Computed values

orthorhombic NbVTa₂O₁₀ (Amm2), at 15 GPa by PBE (remark: doubtful) => hole mass (harmonic mean over directions) 1.203 m_e
monoclinic SnPb₃O₄ (Pm), -2% biaxial strain in the (001) plane by LDA => volume 17.1 Å³ per atom
cubic tungsten trioxide (WO₃) (Pm-3m), +3% uniaxial strain along [111], other dimensions held by PET-MAD-S 1.6 (machine-learned potential) (remark: without LO-TO splitting) => highest zone-center phonon 542 cm⁻¹
orthorhombic InS (Pnnm), at 1 GPa by PBEsol => volume 22.3 Å³ per atom; vs experimental value: InS (Pnnm) at ambient pressure: volume 23.29 Å³/atom (diffraction)
1:2 ordered perovskite barium magnesium niobate, -2.4% uniaxial strain along [0001] by r2SCAN => lattice constant a 5.813 Å, lattice constant c 6.925 Å, density 6.278 g/cm³, mean distance to the nearest neighbour 2.152 Å, shortest distance from Nb to its first shell of neighbours 1.921 Å, longest distance from Nb to its first shell of neighbours 2.090 Å; vs experimental value: unstrained Ba3MgNb2O9 (P-3m1): a = 5.8, c = 7.09 Å (powder X-ray diffraction); unstrained Ba3MgNb2O9 (perovskite, P-3m1): density 6.211 g/cm³ (theoretical density from lattice constants)
monoclinic Ru₆NbTa₅ (C2/m) by PET-OMAD-S (machine-learned potential) => shear modulus (Hill average) 73.64 GPa, Young's modulus (Hill average) 201.0 GPa, Poisson's ratio (Hill average) 0.364, longitudinal speed of sound in a polycrystal 4.909 km/s, transverse speed of sound in a polycrystal 2.267 km/s, elastic Debye temperature 305.0 K
zincblende cadmium telluride, +0.5% biaxial strain in the (110) plane by PET-OMAD-S (machine-learned potential) (remark: without LO-TO splitting) => highest zone-center phonon 143 cm⁻¹; vs experimental value: unstrained CdTe (F-43m): highest zone-centre phonon 141 cm⁻¹ (Raman scattering)
RuCo (P3m1) by PBEsol => magnetic moment 0.52 μB per atom
monoclinic nickel phosphorus trisulfide (NiPS₃) (C2/m) by vdW-DF-cx (remark: not the ground state; doubtful) => volume 17.8 Å³ per atom
tetragonal KGeI₂Br (P4/mmm) by PBEsol => formation energy -1.02 eV per atom
rhombohedral Hf₅CN₄ (R-3m), +3% biaxial strain in the (0001) plane by PBE (remark: doubtful) => energy relative to the unstrained cell 31.34 meV/atom
tetragonal ordered Hf₀.₅Zr₀.₅O₂ (P-4m2), +3% uniaxial strain along [110], other dimensions held by GW (G0W0 from PBE) => computed smallest direct gap 5.655 eV
monoclinic ordered Ga₀.₅In₀.₅P₀.₅Sb₀.₅ (C2/m) by LDA => density of states within about 0.2 eV of the Fermi level 0.373 states/eV per atom, mean Fermi velocity 10.65 10⁵ m/s
trigonal HgCd₅Se₅Te (P3m1) by Stillinger-Weber (force field) => bulk modulus 50 GPa
orthorhombic PdCoFe₂ (Amm2) by LDA => density of states within about 0.4 eV of the Fermi level 1.066 states/eV per atom, spin polarisation near the Fermi level -52.89 %, largest spin moment on one atom 2.777 μB
cubic germanium selenide by r2SCAN => volume 22.2 Å³ per atom; vs experimental value: GeSe (Pnma): volume 22.91 Å³/atom (diffraction)
ordered GaSe₀.₇₅S₀.₂₅, nanosheet by PBE => electron effective mass 0.18 electron masses
Mg2Zn3O5 (R3m), at 6 GPa by rigid-ion Morse (force field) => volume 11.4 Å³ per atom
rhombohedral AgNaClBr (R3m) by PET-OMat-S (machine-learned potential) => formation energy -1.15 eV per atom
Ni3Bi2S2 (C2/m) by r2SCAN (remark: doubtful: it includes the strain energy of another functional's geometry) => formation energy -0.33 eV per atom
orthorhombic BaTeF₆ (Fdd2), -1% uniaxial strain along [010] by r2SCAN => longest distance from Ba to its first shell of neighbours 3.136 Å, mean transverse strain 0.262 %
orthorhombic LiCH₃O₃ (Pna2₁), at 2 GPa by PBE+D3(BJ) => volume 8.8 Å³ per atom
rock-salt LaS (Fm-3m) by PET-OMat-S (machine-learned potential) => volume 25.4 Å³ per atom; vs experimental value: volume 25.08 Å³/atom (diffraction)
orthorhombic RuWO₄ (Pmmm) by r2SCAN (remark: doubtful: it includes the strain energy of another functional's geometry) => formation energy -1.63 eV per atom